Within PET-OMAD-S (machine-learned potential), Cd6Si2N [Fm-3m, #225] (remark: without LO-TO splitting) is found to have a highest zone-center phonon frequency of 347 cm⁻¹.
Within GGA-PBEsol, AgCuBi [F-43m, #216] is found to have a density of states within about 0.4 eV of the Fermi level of 0.356 states/eV per atom and a highest zone-centre vibration of the computed cell of 169.9 cm⁻¹.
ordered Mg0.5Hg0.5Te [Pmn2_1, #31] was studied in TASK, where its hole mass (harmonic mean over directions) equals 0.296 m_e.
Within r²SCAN, Ba2NiZnAs2 [P-6m2] is found to have a density of 5.968 g/cm³, a mean distance to the nearest neighbour of 2.732 Å, a lattice constant a of 4.241 Å, a lattice constant c of 9.800 Å and a mean distance from the Zn site to its 3 nearest neighbours of 2.448 Å.
Within PET-MAD-S 1.6 (machine-learned potential), MgPbSeS [I4_1md, #109] (cell parameters taken from MgCdSeS) is found to have a lowest optical phonon at the zone centre (negative if imaginary) of 45.52 cm⁻¹.
orthorhombic LaScO3 (+1.6% biaxial strain parallel to (001), zero out-of-plane strain) was studied in r²SCAN, where its computed band gap equals 4.45 eV. As measured, unstrained LaScO3 (Pnma) has a band gap of 6.0 eV (onset of optical conductivity).
Within r²SCAN, Mg2CdN2 [C2/m, #12] (cell parameters taken from Mg2ZnN2) is found to have a lowest optical phonon at the zone centre (negative if imaginary) of 56.36 cm⁻¹.
BaAgGa3 [I4mm, #107] ((001) in-plane biaxial strain of +2.4%) was studied in OFR2, where its volume equals 22.9 Å³ per atom.
Within SevenNet-0 (machine-learned potential), Ta2NbV3AsP5 [Cm, #8] is found to have a bulk modulus of 164 GPa.
ordered AuBr0.5I0.5 [P-42_1m, #113] (+1% strain along the [110] axis, no transverse cell relaxation) was studied in rVV10 (remark: without LO-TO splitting), where its highest zone-center phonon frequency equals 212 cm⁻¹.
ScGaAl2N4 [P-42m] (+1.5% biaxial strain in the (001) plane, other dimensions held) was studied in PET-MAD-S 1.6+D3(BJ) (machine-learned potential), where its energy relative to the unstrained cell equals 6.279 meV/atom and its mean in-plane stress, positive in tension equals 5.654 GPa.
Lu2Ge2O7 [C2/m, #12] was studied in MACE-MPA-0 (machine-learned potential), where its bulk modulus equals 142 GPa.
BaSi2 [P6/mmm, #191] ((11-20) in-plane biaxial strain of -1%) was studied in M06-SX, where its volume equals 24.5 Å³ per atom. When unstrained BaSi2 (P6/mmm) is measured, the volume is 26.87 Å³/atom (diffraction).
MgCdZn2O4 [Cmmm] (+0.75% shear strain between [010] and [001]) was studied in DD-RSH-CAM, where its computed band gap equals 3.50 eV.
Within GFN1-xTB (tight binding), V4WC4 [I4/m, #87] (remark: without LO-TO splitting) is found to have a highest zone-center phonon frequency of 689 cm⁻¹.
HfZrO [P3m1, #156] was studied in GGA-PBEsol, where its resistivity at 300 K equals 23.9 μΩ cm.
La3ZnIn2 [P4/mmm, #123] was studied in r²SCAN, where its volume equals 29.4 Å³ per atom.
CaYPt4In2 [P-6m2, #187] was studied in N12, where its computed band gap equals 0.00 eV.
B2 CoAl [Pm-3m, #221] (shear strain of +3.6% between the [110] and [001] directions) was studied in GGA-PBEsol, where its computed band gap equals 0.00 eV. When unstrained CoAl (Pm-3m) is measured, the band gap is 0 eV (metallic, no gap).
Within Hartree-Fock, MgCN2 [R-3m, #166] ((0001) in-plane biaxial strain of -1%) is found to have a computed band gap of 12.38 eV.
Al5Si [Cmmm, #65] was studied in r2SCAN+D3(BJ), where its formation energy equals 0.09 eV per atom.
hexagonal TiB2 was studied in r2SCAN+D3(BJ), where its density of states within about 0.4 eV of the Fermi level equals 0.130 states/eV per atom.
Within r2SCAN+D3(BJ), InSbS3 [C2/m, #12] ((100) in-plane biaxial strain of +0.5%) is found to have an energy relative to the unstrained cell of 0.413 meV/atom and a mean in-plane stress, positive in tension of 0.541 GPa.
Within r²SCAN, BeMg3SeS3 [Cm, #8] is found to have a mean electron effective mass of 0.31 electron masses.
ordered Ba0.5Sr0.5TiO3 [Fm-3m, #225] was studied in r²SCAN (remark: doubtful: the cell and its end members may not have kept one structure), where its energy of mixing from SrTiO3 and BaTiO3 in the R-3c structure equals 7.813 meV/atom.
Within HSE, Ca2IrH5 [I4mm, #107] (cell parameters taken from Sr2IrH5) is found to have a mean distance to the nearest neighbour of 1.933 Å and a mean distance from the Ca site to its 10 nearest neighbours of 2.715 Å.
La2NiGa3 [Pmm2, #25] was studied in HSE, where its formation energy equals -0.66 eV per atom.
Within ωB97X, TiSnS4 [P2221] is found to have a computed band gap of 7.18 eV.
Within r²SCAN, Cs2PdF6 [P-3m1, #164] (pressurized to 20 GPa) is found to have a lowest optical phonon at the zone centre (negative if imaginary) of 104.4 cm⁻¹, a mean electronic relative permittivity of 3.325, a long-wavelength refractive index (mean over directions) of 1.823 and a birefringence (extraordinary less ordinary index) of -0.006.
Within GGA-PBEsol, orthorhombic KCN [Pmmn, #59] (shear strain of +2.25% between the [001] and [100] directions) is found to have a lowest optical phonon at the zone centre (negative if imaginary) of 54.86 cm⁻¹, a mean electronic relative permittivity of 2.114 and a long-wavelength refractive index (mean over directions) of 1.454. In experiments on unstrained KCN (cubic, Fm-3m), the refractive index is 1.41 (at 589 nm).
Within GGA-PBEsol, K4Na3AgO4 [I-42m, #121] is found to have a mean electron effective mass of 0.33 electron masses.
NbWPt2 [Pmmm] was studied in GGA-PBEsol, where its lowest optical phonon at the zone centre (negative if imaginary) equals 102.1 cm⁻¹, its electron-phonon coupling constant λ equals 0.610 and its electrons' mean free path at 300 K equals 5.857 nm.